| formula | space group | system | method | remark | result | measured |
|---|---|---|---|---|---|---|
| KF (potassium fluoride) | Fm-3m, cubic | at p = 15 GPa | AM05 | without LO-TO splitting | maximum zone-center phonon frequency (no LO-TO splitting) 300 1/cm | KF (Fm-3m) at ambient pressure: highest zone-centre phonon 185.8 cm⁻¹ |
| LiNO3 (lithium nitrate) | R-3c, rhombohedral | - | LDA | - | computed min. direct gap 3.459 eV | - |
| NaZnF3 | Pm-3m | - | HSE06@PBE | - | computed bandgap energy 5.71 eV | - |
| AgFe3 | Pm-3m, cubic | - | PBE | doubtful: it includes the strain energy of another functional's geometry | enthalpy of mixing ΔH_mix with respect to pure Fm-3m silver and Fm-3m iron 154.0 meV atom⁻¹ | - |
| GaNaTe2 | I-42d, tetragonal | lattice parameters set to CuGaTe2 values | LDA | - | direction-averaged hole mass m_h (harmonic mean) 0.378 m_e | - |
| zinc-blende BP | F-43m | +0.5% uniaxial strain along [111] | PET-OMAD-S (machine-learned potential) | - | strain energy 0.293 meV atom⁻¹; tension-positive uniaxial stress 1.692 GPa | - |
| KTaO3 (potassium metatantalate) | Pm-3m, cubic | at p = 6 GPa | PBEsol | without LO-TO splitting | maximum zone-center phonon frequency (no LO-TO splitting) 573 1/cm | KTaO3 (cubic perovskite, Pm-3m) at ambient pressure: highest zone-centre phonon 838 cm⁻¹ (295 K, infrared reflectance) |
| BiLi2Na | Fm-3m, cubic | - | PET-OMat-S (machine-learned potential) | - | enthalpy of formation -0.48 eV per atom | - |